Calculated properties

Calculations on Ga13C2 (R-3m) with GGA-PBEsol yield a lattice constant a of 7.603 Å, a lattice constant c of 17.85 Å, a density of 5.185 g/cm³, a mean distance to the nearest neighbour of 2.149 Å and a shortest distance between two atoms of 1.931 Å.
Calculations on Sb substituting for Si (Sb$_\text{Si}$) (next to 1 C) in Si$_{3}$CGe$_{2}$ (#156) (1 in 12) with GGA-PBEsol yield a lattice constant a of 3.683 Å, a lattice constant c of 9.122 Å, a mean distance from the doped site to its nearest neighbour of 2.182 Å and a change in volume per atom of 3.314 %.
Calculations on F substituting for O (F$_\text{O}$) in anti-CdCl2-type cesium monoxide (under +2% of biaxial strain in the (0001) plane, 25% F) with GGA-PBEsol yield a lattice constant a of 4.207 Å, a lattice constant c of 26.46 Å, a mean distance from the doped site to its 6 nearest neighbours of 2.939 Å and a change in volume per atom of 30.49 %.
With GGA-PBE, we obtain for Ti substituting for Nb (Ti$_\text{Nb}$) in niobium diarsenide (NbAs$_{2}$) (#139) (20% Ti) a lattice constant a of 3.434 Å, a lattice constant c of 8.577 Å, a mean distance from the doped site to its 10 nearest neighbours of 2.805 Å and a change in volume per atom of -0.543 %.
Calculations on a 2D sheet of HfS2TaTe2 with GGA-PBE yield a lattice constant a of 3.619 Å, a lattice constant b of 6.326 Å, a mean distance to the nearest neighbour of 2.611 Å, a height between the outermost atoms of 3.834 Å and a mean distance from Te to its 3 nearest neighbours of 2.843 Å.
Calculations on a sheet of BiSbTe3 (under +3% of biaxial strain in its plane) with LDA yield a lattice constant a of 4.391 Å and a height between the outermost atoms of 7.111 Å.
With GGA-PBE, we obtain for cobalt metal (Co) (#139) (under +2.4% of biaxial strain in the (001) plane) a lattice constant a of 2.555 Å and a lattice constant c of 3.410 Å. Experimentally, Co (bct (tetragonally distorted bcc), I4/mmm) has a = 2.87, c = 2.792 Å (pseudomorphic strained film on Fe(001), up to 15 A thick, quantitative LEED).
With GGA-PBEsol, we obtain for Co substituting for Pd (Co$_\text{Pd}$) in PdCd$_{3}$ (#221) (1 in 8) a lattice constant a of 4.159 Å, a mean distance from the doped site to its 12 nearest neighbours of 2.905 Å and a change in volume per atom of -0.618 %.
With r²SCAN, we obtain for MgHgTe2 (R3m) a lattice constant a of 4.624 Å, a lattice constant c of 22.43 Å, a density of 5.758 g/cm³, a mean distance to the nearest neighbour of 2.812 Å and a shortest distance between two atoms of 2.799 Å.
With GGA-PBEsol, we obtain for Pt substituting for Au (Pt$_\text{Au}$) in PdAu (#166) (under +0.8% of biaxial strain in the (0001) plane ({111} on the underlying cubic axes), 1 in 16) a lattice constant a of 2.840 Å, a lattice constant c of 13.58 Å, a mean distance from the doped site to its 12 nearest neighbours of 2.802 Å and a change in volume per atom of -0.196 %.
With rev-vdW-DF2, we obtain for In substituting for Ge (In$_\text{Ge}$) in CdGe$_{2}$I$_{6}$ (#164) (1 in 8) a lattice constant a of 4.258 Å, a lattice constant c of 20.73 Å, a mean distance from the doped site to its 6 nearest neighbours of 3.124 Å and a change in volume per atom of 0.728 %.
Calculations on alpha-elemental gallium with GGA-PBEsol yield a lattice constant a of 4.547 Å, a lattice constant b of 7.632 Å, a lattice constant c of 4.476 Å, a density of 5.962 g/cm³, a mean distance to the nearest neighbour of 2.492 Å and a shortest distance between two atoms of 2.492 Å. Experimentally, Ga (Cmce) has a = 4.521, b = 7.662, c = 4.527 Å (293 K, on the paper's own axes) and a density of 5.91 g/cm³ (alpha (A11)).